DFT results

crystal; symmetry; case; theory; remark; result; experimental value
Hf2ZrCN2; Fmmm; -; r²SCAN+SOC; -; volume 12 Å3/atom; -
MgPd2In3; P6/mmm; -; HSEsol; -; volume 21 Å3/atom; -
Cs2K2BeBi2; R-3m; -; GGA-PBEsol; -; "stiffness matrix element C13 6.12 GPa; stiffness matrix element C33 29.67 GPa; stiffness matrix element C44 1.06 GPa; Voigt-Reuss-Hill Poisson ratio ν_VRH 0.390"; -
CdHgZn2Se4; P3m1; at 4 GPa; r2SCAN meta-GGA; without LO-TO splitting; highest optical phonon frequency at Γ 246 1/cm; -
SrMnGe; P4/nmm; uniaxially strained by +2% along [001], zero transverse strain; GGA-PBEsol; -; "electronic density of states near the Fermi level (within about 0.2 eV) 0.671 states/eV per atom; spin polarization near the Fermi level -32.96 %; highest spin magnetic moment among all atomic sites 2.303 μ_B; strain energy Es 1.057 meV atom⁻¹; uniaxial stress σ (positive in tension) 0.659 GPa"; unstrained SrMnGe (P4/nmm): ordered moment = 3.29 μB (for Mn, at a low temperature, by neutron diffraction)
PtZnAgSb; F-43m; -; LAK; -; "electronic density of states near the Fermi level (within about 0.2 eV) 0.472 states/eV per atom; average electron speed at the Fermi level 5.566 10⁵ m/s"; -
SiSe2 (silicon diselenide); I4/mcm; -; MS1; doubtful: it includes the strain energy of another functional's geometry; ΔEf -0.4 eV/atom; SiSe2 (phase not stated): formation enthalpy = -177.6 kJ/mol (single crystal, 298.15 K, fluorine combustion calorimetry)
PbGe5; P-4m2; -; HSE06 hybrid DFT; -; bulk modulus B0 59 GPa; -
ZnV2O6 (zinc metavanadate); C2; under +5.4% shear between [010] and [001]; N12-SX; -; calculated direct band gap 4.108 eV; unstrained ZnV2O6 (C2/m): smallest direct gap = 2.6 eV (powder, diffuse reflectance)
CeZrPd2Sb2; P-3m1; -; GGA-PBEsol; not the ground state; magnetic moment per atom 0.1 μB per atom; -
In7P2As3Sb2; R3m; -; PET-OMat-S (machine-learned potential); without LO-TO splitting; highest optical phonon frequency at Γ 291 1/cm; -
MoTe2 (molybdenum ditelluride); P-6m2; +3% (0001) biaxial strain, out-of-plane dimension fixed; RS-DDH; -; calculated bandgap 1.1 eV; unstrained MoTe2 (2H, P63/mmc): band gap = 1.0 eV
ordered Mg0.2Cd0.8Se0.6Te0.4; R3m; -; B3LYP; -; calculated bandgap 1.3 eV; -
PbGeTe3; P-31m; -; optB86b-vdW; -; electronic density of states near the Fermi level (within about 0.4 eV) 0.522 states/eV per atom; -
InSn2; I4/mmm; -; r2SCAN meta-GGA; -; "unit cell dimension a 3.193 Å; c lattice constant 15.96 Å; density ρ 7.188 g/cc; mean NN distance 3.193 Å"; -
Ti2TaNbCu8; C2/m; +1% biaxial strain in the (010) plane; r2SCAN meta-GGA; -; "unit cell dimension a 8.570 Å; unit-cell parameter b 5.055 Å; c lattice constant 8.568 Å; density ρ 9.072 g/cc; mean NN distance 2.488 Å; shortest Ta–neighbor distance in the first coordination shell 2.527 Å"; -